Compound; Space group; System; Method; Remark; Result; measured
Au3Ag2In; P-6m2; -; DFT (r2SCAN); -; "a-axis length 2.997 Å; unit cell dimension c 14.15 Å"; -
AgMgCsS2; Cmme; -; hybrid DFT (HSE06); -; "a-axis length 6.278 Å; lattice parameter b 14.37 Å; unit cell dimension c 6.250 Å; calculated density 3.879 g/cm^3; average nearest-neighbor distance 2.635 Å; average distance between Mg and its 4 nearest neighbours 2.469 Å"; -
Ba3ZrCr2O9; P-3m1; -; DFT (r2SCAN); -; "a-axis length 5.660 Å; unit cell dimension c 6.947 Å"; -
Ni7W; P-6m2; Fe-on-Ni substitution (site 2 of 3), 1 in 21; DFT-PBEsol; -; "a-axis length 5.007 Å; unit cell dimension c 4.052 Å; ⟨d⟩ from the doped site to its 12 NNs 2.491 Å; volume change per atom 0.229 %"; -
YAu2Si2; I4/mmm; Sn substituting for Si, 1 in 10; DFT (r2SCAN); -; "a-axis length 4.291 Å; unit cell dimension c 10.26 Å; ⟨d⟩ from the doped site to its 5 NNs 2.719 Å; volume change per atom 2.757 %"; -
InAl7P4As4; Pm; Si substituting for P (site 2 of 4), 1 in 16; DFT (r2SCAN); -; "a-axis length 6.880 Å; lattice parameter b 3.971 Å; unit cell dimension c 13.12 Å; ⟨d⟩ from the doped site to its 4 NNs 2.424 Å; volume change per atom 0.432 %"; -
ZnAg5Mg4; -; (110)-oriented slab, about 9 Å thick; DFT-PBEsol; -; "a-axis length 4.620 Å; lattice parameter b 16.06 Å; average nearest-neighbor distance 2.770 Å; separation of the outermost nuclei along the surface normal 7.210 Å"; -
GeB2O3F2; Cm; -; r2SCAN+rVV10; -; "a-axis length 4.415 Å; lattice parameter b 7.647 Å; unit cell dimension c 4.522 Å; calculated density 3.921 g/cm^3; average nearest-neighbor distance 1.514 Å; average distance between Ge and its 3 nearest neighbours 2.056 Å"; -
Sn2Te3; R-3m; Br-on-Te substitution (3-fold site), 1 in 21; r2SCAN+rVV10; -; "a-axis length 4.250 Å; unit cell dimension c 30.41 Å; ⟨d⟩ from the doped site to its 3 NNs 3.017 Å; volume change per atom 0.443 %"; -
ZnZr2Y; P4mm; -; DFT (r2SCAN); -; "a-axis length 3.332 Å; unit cell dimension c 8.322 Å; calculated density 6.053 g/cm^3; average nearest-neighbor distance 3.003 Å; shortest interatomic contact 2.888 Å"; -
Sn3Ge2Se10; C2/m; -; r2SCAN+D3(BJ); -; "a-axis length 13.95 Å; lattice parameter b 3.737 Å; unit cell dimension c 14.35 Å; calculated density 5.732 g/cm^3; average nearest-neighbor distance 2.618 Å; conventional-cell β 91.93 deg"; -
LaSbO4; C2/c; Ba-on-La substitution, 1 in 8; DFT (r2SCAN); -; "a-axis length 7.217 Å; lattice parameter b 11.43 Å; unit cell dimension c 5.114 Å; ⟨d⟩ from the doped site to its 8 NNs 2.678 Å; volume change per atom 1.594 %"; -
Mn12Th; I4/mmm; Mo-on-Mn substitution (14-fold site), 1 in 24; DFT-PBEsol; doubtful; "a-axis length 8.358 Å; unit cell dimension c 4.535 Å"; -
CuSbAs2; I-42d; Ge substituting for Sb, 1 in 8; DFT (r2SCAN); -; "a-axis length 5.728 Å; unit cell dimension c 11.59 Å; ⟨d⟩ from the doped site to its 4 NNs 2.480 Å; volume change per atom -1.809 %"; -
Sn2Pb8S5Se5; P-1; In-on-Sn substitution, 1 in 4; DFT-PBEsol; -; "a-axis length 4.212 Å; lattice parameter b 7.272 Å; unit cell dimension c 17.42 Å; ⟨d⟩ from the doped site to its 6 NNs 2.817 Å; volume change per atom -0.198 %"; -
Ti12AgZn3; P4/mmm; -; DFT (r2SCAN); -; "a-axis length 4.016 Å; unit cell dimension c 16.12 Å"; -
CsTe4; P21/c; Cl substituting for Te (site 3 of 4), 1 in 32; DFT (r2SCAN); -; "a-axis length 7.973 Å; lattice parameter b 7.391 Å; unit cell dimension c 14.39 Å; volume change per atom -0.502 %"; -
Al3GaN3P; Pm; -; DFT (r2SCAN); -; "a-axis length 5.326 Å; lattice parameter b 3.291 Å; unit cell dimension c 5.803 Å; calculated density 3.652 g/cm^3; average nearest-neighbor distance 1.952 Å; average distance between P and its 4 nearest neighbours 2.239 Å"; -
mitrofanovite Pt3Te4; -; -; DFT (r2SCAN); -; "a-axis length 4.009 Å; unit cell dimension c 36.90 Å"; a = 3.99, c = 35.4 Å (trigonal layered mitrofanovite, single crystal, hexagonal setting, synchrotron X-ray diffraction)
Zr2Be17; R-3m; Na-on-Zr substitution, 1 in 4; DFT (r2SCAN); -; "a-axis length 7.535 Å; unit cell dimension c 11.01 Å; ⟨d⟩ from the doped site to its 19 NNs 2.809 Å; volume change per atom 0.981 %"; -
Ca2CuO3; Immm; In substituting for Cu, 1 in 5; DFT (r2SCAN); -; "a-axis length 3.236 Å; lattice parameter b 3.856 Å; unit cell dimension c 12.32 Å; ⟨d⟩ from the doped site to its 4 NNs 2.047 Å; volume change per atom 3.361 %"; -
Sn4AgSb5; I4/mmm; Zn-on-Sn substitution (site 2 of 2), 1 in 20; DFT (r2SCAN); doubtful: the cells may differ in a second way, such as a distortion that only some of them made, so their differences needn't come from the stated change; "a-axis length 4.301 Å; unit cell dimension c 29.96 Å; volume change per atom -0.429 %"; -
K2CrOF5; Cmcm; -; DFT (r2SCAN); -; "a-axis length 8.471 Å; lattice parameter b 7.780 Å; unit cell dimension c 8.190 Å"; -
Y4SnPTe2; P2/m; I substituting for Te (site 1 of 2), 1 in 8; DFT (r2SCAN); -; "a-axis length 7.428 Å; lattice parameter b 4.261 Å; unit cell dimension c 7.544 Å; ⟨d⟩ from the doped site to its 6 NNs 3.324 Å; volume change per atom 0.423 %"; -